Calculated properties

orthorhombic SnNiCu2 [Amm2, orthorhombic] (+2% biaxial strain in the (001) plane) was studied in DFT-PBEsol, where its lattice constant a equals 4.338 Å, its lattice constant b equals 5.539 Å, its lattice constant c equals 9.023 Å, its density equals 9.330 g/cm³, its mean distance to the nearest neighbour equals 2.557 Å and its shortest distance from Cu to its first shell of neighbours equals 2.503 Å.
Within DFT-PBEsol, tetragonal FeMn [P4/mmm, tetragonal] (+1.6% uniaxial strain along [001]) (remark: doubtful) is found to have a lattice constant a of 2.410 Å, a lattice constant c of 3.489 Å, a density of 9.079 g/cm³, a mean distance to the nearest neighbour of 2.410 Å, a shortest distance from Fe to its first shell of neighbours of 2.410 Å and a longest distance from Fe to its first shell of neighbours of 2.439 Å.
Within DFT-PBEsol, orthorhombic MoW2O9 [Cmmm, orthorhombic] (+1.2% biaxial strain in the (001) plane) is found to have a lattice constant a of 7.496 Å, a lattice constant b of 12.95 Å, a lattice constant c of 3.798 Å, a density of 5.474 g/cm³, a mean distance to the nearest neighbour of 1.909 Å and a shortest distance from Mo to its first shell of neighbours of 1.899 Å.
Within DFT-PBE, cubic GaMn6Nd12 [Im-3, cubic] is found to have a lattice constant a of 10.02 Å.
monoclinic ZrSi5N8 [Pm, monoclinic] (-2.4% biaxial strain in the (100) plane) was studied in DFT-PBE, where its lattice constant a equals 7.880 Å, its lattice constant b equals 2.932 Å, its lattice constant c equals 7.692 Å, its density equals 3.595 g/cm³, its mean distance to the nearest neighbour equals 1.747 Å and its shortest distance from N to its first shell of neighbours equals 1.682 Å.
Within DFT-PBE, RuNiAl2 [P4/mmm] (+1.6% uniaxial strain along [001]) is found to have a lattice constant a of 2.990 Å, a lattice constant c of 5.812 Å, a density of 6.830 g/cm³, a mean distance to the nearest neighbour of 2.565 Å, a shortest distance from Ru to its first shell of neighbours of 2.565 Å and a longest distance from Ru to its first shell of neighbours of 2.990 Å.
Hf2SSe2Te [P3m1] (at 1 GPa) was studied in PBE+D3(BJ), where its lattice constant a equals 3.688 Å, its lattice constant c equals 12.16 Å, its density equals 7.820 g/cm³, its mean distance to the nearest neighbour equals 2.651 Å, its shortest distance from Hf to its first shell of neighbours equals 2.544 Å and its longest distance from Hf to its first shell of neighbours equals 2.867 Å.
MgZn2O3 [Cm] (+1.5% biaxial strain in the (001) plane) was studied in DFT (LDA), where its lattice constant a equals 11.80 Å, its lattice constant b equals 3.266 Å, its lattice constant c equals 7.432 Å, its density equals 4.872 g/cm³, its mean distance to the nearest neighbour equals 1.952 Å and its shortest distance from Mg to its first shell of neighbours equals 1.950 Å.
Within DFT-PBE, tetragonal TaLuN2F2 [P-4m2, tetragonal] is found to have a lattice constant a of 3.619 Å, a lattice constant c of 5.524 Å and a density of 9.683 g/cm³.
Within rev-vdW-DF2, trigonal ZnPbSSe [P3m1, trigonal] (+3% uniaxial strain along [0001]) is found to have a lattice constant a of 3.925 Å, a lattice constant c of 7.540 Å, a density of 6.333 g/cm³, a mean distance to the nearest neighbour of 2.591 Å, a shortest distance from Se to its first shell of neighbours of 2.831 Å and a longest distance from Se to its first shell of neighbours of 3.267 Å.
orthorhombic SnZnMgO4 [Imma, orthorhombic] (+2.4% biaxial strain in the (001) plane) was studied in DFT-PBEsol, where its lattice constant a equals 6.228 Å, its lattice constant b equals 6.256 Å, its lattice constant c equals 8.306 Å, its density equals 5.591 g/cm³, its mean distance to the nearest neighbour equals 2.011 Å and its shortest distance from Zn to its first shell of neighbours equals 2.075 Å.
Within DFT-PBE, W3GeSi5 [Imm2] is found to have a lattice constant a of 3.249 Å, a lattice constant b of 9.758 Å, a lattice constant c of 7.931 Å, a density of 10.10 g/cm³ and a mean distance to the nearest neighbour of 2.604 Å.
CuCrO2 [R-3m] was studied in DFT-PBE (remark: not the ground state), where its lattice constant a equals 3.014 Å, its lattice constant c equals 17.16 Å, its density equals 5.446 g/cm³ and its mean distance to the nearest neighbour equals 1.897 Å. Experiment gives it a = 2.973, c = 17.1 Å (diffraction).
rhombohedral In2Zn3O6 [R3m, rhombohedral] was studied in DFT-PBEsol, where its lattice constant a equals 3.413 Å, its lattice constant c equals 41.74 Å, its density equals 6.172 g/cm³ and its mean distance to the nearest neighbour equals 2.001 Å.
Within DFT-PBE, trigonal ordered In0.5Ga0.5As [P3m1, trigonal] (+3% biaxial strain in the (11-20) plane) is found to have a lattice constant a of 4.289 Å, a lattice constant c of 14.32 Å, a density of 4.987 g/cm³, a mean distance to the nearest neighbour of 2.597 Å, a shortest distance from As to its first shell of neighbours of 2.559 Å and a longest distance from As to its first shell of neighbours of 2.741 Å.
An atomically thin sheet of HfVS2Se2 (-1% uniaxial strain along a shortest lattice vector) was studied in DFT-PBEsol, where its lattice constant a equals 3.422 Å, its lattice constant b equals 6.013 Å, its mean distance to the nearest neighbour equals 2.443 Å, its height between the outermost atoms equals 3.113 Å, its shortest distance from Hf to its first shell of neighbours equals 2.471 Å and its longest distance from Hf to its first shell of neighbours equals 2.652 Å.